First-principles data

formula; space group; case; method; remark; result; experiment
CsNa2Bi; Fm-3m; lattice fixed to that of CsNa2Sb; PBE0-1/3; -; calculated lowest direct band-gap energy E_dir 1.720 eV; -
ScAl2N3; I-4m2; pressurized to 5 GPa; DD-r²SCANH; -; calculated lowest direct band-gap energy E_dir 4.170 eV; -
BeO; F-43m; -; r2SCAN meta-GGA; -; calculated lowest direct band-gap energy E_dir 8.508 eV; BeO (P63mc): band gap 10.6 eV
LaTlOSe2; Aem2; lattice fixed to that of LaInOSe2; TM; -; calculated lowest direct band-gap energy E_dir 0.444 eV; -
Sr3Ti2ZrO9; P-3m1; -; r²SCAN+D3(BJ)-ATM; -; calculated lowest direct band-gap energy E_dir 2.866 eV; -
ordered Mg0.2Zn0.8S; I-4m2; -; SCAN; -; calculated lowest direct band-gap energy E_dir 2.848 eV; -
ordered YSc0.5In0.5N2; Cmmm; +2.4% isotropic strain within the (001) plane; HSE06 hybrid DFT; -; calculated lowest direct band-gap energy E_dir 1.746 eV; -
K2LaBiTe4; P2/m; -; r2SCAN meta-GGA; -; calculated lowest direct band-gap energy E_dir 1.890 eV; -
Au2AlBSe4; I-4; -; DFT-LDA; -; calculated lowest direct band-gap energy E_dir 0.278 eV; -
ordered In0.75Al0.25P0.5As0.5; P3m1; uniaxial [1-100] strain of -3%; DFT-LDA; -; calculated lowest direct band-gap energy E_dir 0.172 eV; -
3R-tungsten disulfide; R3m; -; rMS-RPBEl; -; calculated lowest direct band-gap energy E_dir 1.906 eV; smallest direct gap 2.06 eV (3R, 77 K, A exciton transition energy, exciton binding not added)
ordered Rb0.5K0.5CdP; P-3m1; -; BEEF-vdW; -; calculated lowest direct band-gap energy E_dir 0.192 eV; -
ordered Cd0.25Zn0.75Se0.5Te0.5; Pm; -2.4% isotropic strain within the (010) plane; SOGGA; -; calculated lowest direct band-gap energy E_dir 0.587 eV; -
Cd4Hg2STe5; P3m1; -2% biaxial strain in the (0001) plane; M08-HX; -; calculated lowest direct band-gap energy E_dir 2.404 eV; -
RbSiH2; C2; +1% isotropic strain within the (100) plane; HSE03; -; calculated lowest direct band-gap energy E_dir 2.816 eV; -
Cs2LiInCl6; P-3m1; -; HSE06 hybrid DFT; -; calculated lowest direct band-gap energy E_dir 5.099 eV; -
ordered Mg0.25Cd0.25Zn0.5S; Amm2; -; GW (G₀W₀@r²SCAN); -; calculated lowest direct band-gap energy E_dir 3.277 eV; -
K5H4F; R-3m; +1.2% shear strain between [0001] and [11-20]; r²SCAN0; -; calculated lowest direct band-gap energy E_dir 5.735 eV; -
Sr2SeH2; I4/mmm; -; r2SCAN meta-GGA; -; calculated lowest direct band-gap energy E_dir 2.780 eV; -
Zr2Te3SeCl4; Cm; under +1.5% shear between [100] and [010]; BEEF-vdW; -; calculated lowest direct band-gap energy E_dir 0.817 eV; -
CdSb2PbO6; R3; -; DFT (PBEsol); -; calculated lowest direct band-gap energy E_dir 1.550 eV; -
silica; P6_322; -; B1WC; -; calculated lowest direct band-gap energy E_dir 7.351 eV; SiO2 (P42/mnm): optical gap 8.75 eV (single crystal, 290 K, optical absorption threshold)
ordered MgS0.25Se0.75; Pm-3m; uniaxial [110] strain of +0.8%; DSH; -; calculated lowest direct band-gap energy E_dir 3.027 eV; -
CsRbPb2STe2; Cm; under +5.4% shear between [001] and [010]; r2SCAN meta-GGA; -; calculated lowest direct band-gap energy E_dir 1.482 eV; -
ordered Mg0.25Hg0.25Zn0.5Te; P-4m2; lattice fixed to that of CdHgZn2Te4; DD-r²SCANH; -; calculated lowest direct band-gap energy E_dir 1.813 eV; -
cinnabar-type mercury selenide; P3_221; -; r²SCAN+D3(BJ); -; calculated lowest direct band-gap energy E_dir 1.157 eV; HgSe (F-43m): band gap 0.0 eV (zero-gap material)
In2PbI6; R3; -; HSE06 hybrid DFT; -; "calculated lowest direct band-gap energy E_dir 1.850 eV; directionally averaged hole effective mass (harmonic mean) 2.579 m_0"; -
3R beta-CuCNS; -; uniaxial [11-20] strain of -1%; BLYP; -; calculated lowest direct band-gap energy E_dir 2.871 eV; CuCNS (rhombohedral beta-CuCNS, R3m): smallest direct gap 3.84 eV (film, UV-vis absorption)
Al6N2P3As; P3m1; lattice fixed to that of Ga6N2P3As; HSE06 hybrid DFT; -; calculated lowest direct band-gap energy E_dir 0.326 eV; -
ordered Ga2.5Al0.5As2Bi; P3m1; -; CAM-B3LYP+SOC; doubtful: the cell isn't fully relaxed; calculated lowest direct band-gap energy E_dir 1.148 eV; -
NiAs-type magnesium telluride; -; -; B1WC; -; calculated lowest direct band-gap energy E_dir 2.765 eV; MgTe (F-43m): band gap 3.6 eV
CaGa2Sb2O7; R32; -; GW (G₀W₀@r²SCAN); -; calculated lowest direct band-gap energy E_dir 5.257 eV; -